DFT results

At the rev-vdW-DF2 level, hcp nickel (space group No. 194) ([0001]–[1-100] shear strain: +2.25%) shows a D(E) averaged from about 0.2 eV below to about 0.2 eV above EF of 2.050 states/eV per atom, a ⟨vF⟩ of 2.039 10⁵ m/s, a spin polarization around the Fermi energy of -83.30 %, a highest spin moment of any atom of 0.619 μ_B, an E_strained − E_unstrained of 0.997 meV atom⁻¹ and a σ_shear of 1.301 GPa. As measured, unstrained Ni (Fm-3m) has an ordered moment of 0.6 μB (for Ni, reduced to saturation at 0 K).
At the r2SCAN level, MoCrIr6 (space group No. 123) shows a D(E) averaged from about 0.2 eV below to about 0.2 eV above EF of 0.610 states/eV per atom, a spin polarization around the Fermi energy of 43.73 % and a highest spin moment of any atom of 2.770 μ_B.
According to MS-B86bl, V3GaC (space group No. 221) has a D(E) averaged from about 0.2 eV below to about 0.2 eV above EF of 0.854 states/eV per atom, a spin polarization around the Fermi energy of 19.70 % and a highest spin moment of any atom of 0.694 μ_B.
According to HSE06, TaCo3Al2 (space group P4/mmm) has a D(E) averaged from about 0.2 eV below to about 0.2 eV above EF of 0.283 states/eV per atom.
At the LDA level, FeIr2Co (space group No. 59) shows a D(E) averaged from about 0.2 eV below to about 0.2 eV above EF of 1.347 states/eV per atom, a spin polarization around the Fermi energy of 25.38 % and a highest spin moment of any atom of 1.739 μ_B.
At the rev-vdW-DF2 level, HfSnSe4 (space group No. 12) (remark: doubtful) shows a D(E) averaged from about 0.2 eV below to about 0.2 eV above EF of 0.331 states/eV per atom.
At the r²SCAN+D3(BJ) level, WNb2S4Se2 (space group No. 156) (+1.5% biaxial strain parallel to (0001)) shows a D(E) averaged from about 0.2 eV below to about 0.2 eV above EF of 0.668 states/eV per atom, an E_strained − E_unstrained of 6.487 meV atom⁻¹ and an average of the two in-plane principal stresses (tension taken as positive) of 3.390 GPa.
At the PBEsol+SOC level, CaLaPd2As2 (space group No. 164) shows a D(E) averaged from about 0.2 eV below to about 0.2 eV above EF of 0.322 states/eV per atom.
According to MS1, Ta5Hf2 (space group No. 139) has a D(E) averaged from about 0.2 eV below to about 0.2 eV above EF of 1.442 states/eV per atom.
According to PBEsol+SOC, WCu7 (space group No. 225) has a D(E) averaged from about 0.2 eV below to about 0.2 eV above EF of 0.942 states/eV per atom.
According to optB86b-vdW, BaAg2Ga (space group No. 166) has a D(E) averaged from about 0.2 eV below to about 0.2 eV above EF of 0.603 states/eV per atom and a ⟨vF⟩ of 5.285 10⁵ m/s.
At the r2SCAN level, Cu2SnTe3 (space group Imm2) (at 2 GPa) shows a D(E) averaged from about 0.2 eV below to about 0.2 eV above EF of 0.080 states/eV per atom.